Simulation summary

BiTe2Cl4 (P-1), on the lattice of BiTe2Br4
functional: HSE06+D3
calculated band gap: 1.87 eV

CuPtF₆ (P1̄)
functional: DFT-r2SCAN
remark: doubtful
harmonic average of the effective mass of holes over crystal directions: 8.359 m_0

TaTi₂ (Fd3̄m)
functional: DFT-PBEsol
K_0: 137 GPa

Au4Ag2Li3 (C2/m)
functional: DFT-HSE06
calculated band gap: 0.00 eV

alpha-zinc pyrovanadate (C2/c)
functional: vdW-DF-cx
calculated band gap: 2.53 eV

Nb₂Mn₃Al (P4/mmm), in the V₂Mn₃Al lattice
functional: DFT-r2SCAN
net magnetic moment μ: 0.68 Bohr magnetons per atom

TaMnPd6 (P4/mmm), at 10 GPa
functional: r²SCAN+SOC
D(E) averaged from about 0.2 eV below to about 0.2 eV above E_F: 0.292 states/eV per atom
largest atomic spin magnetic moment: 4.144 μ_B
maximum absolute local orbital moment: 0.011 μ_B

Co₄NiCu₃ (R3̄m), -0.5% (101̄0) biaxial strain
functional: DFT-PBEsol
mean atomic volume: 10.7 Å³ per atom

MnAl₁₂ (Im3̄), +1.5% [111] uniaxial strain
functional: MACE-MPA-0 (machine-learned potential)
ΔE vs. the undeformed cell: 1.291 meV/atom
uniaxial stress σ (positive in tension): 1.747 GPa

LiAu₂F₆ (P321)
functional: DFT-r2SCAN
E_f: -1.43 eV per atom

CIN (Pmmn), at p = 1.5 GPa
functional: HSE06+D3
calculated lowest direct bandgap: 5.040 eV
harmonic average of the effective mass of holes over crystal directions: 0.923 m_0

V₃B₂ (P4/mbm)
functional: SevenNet-l3i5 (machine-learned potential)
mean atomic volume: 9.9 Å³ per atom
experimental value: volume = 10.02 Å³/atom (diffraction)

CsRbAgBi (P2₁/m)
functional: MACE-MPA-0 (machine-learned potential)
modulus of rigidity (Hill average): 6.88 GPa
Young's modulus (Voigt–Reuss–Hill average): 17.77 GPa
Voigt-Reuss-Hill Poisson ratio ν_VRH: 0.291
speed of sound (longitudinal, polycrystalline): 2.115 km/s
transverse wave speed c_T in a polycrystalline solid: 1.149 km/s
Θ_D (elastic): 109.2 K

Cd₄STe₃ (P4̄3m), in the Hg₄STe₃ lattice
functional: r²SCAN+D3(BJ)
harmonic average of the effective mass of holes over crystal directions: 0.224 m_0

ZrSnTe4 (Cmc21), +2.25% uniaxial strain along [010]
functional: HSE06+D3
calculated lowest direct bandgap: 0.860 eV

CaAu2Sn7 (I4/mmm), +2.25% uniaxial strain along [001]
functional: DFT-r2SCAN
D(E) averaged from about 0.2 eV below to about 0.2 eV above E_F: 0.390 states/eV per atom
uniaxial stress σ (positive in tension): 1.042 GPa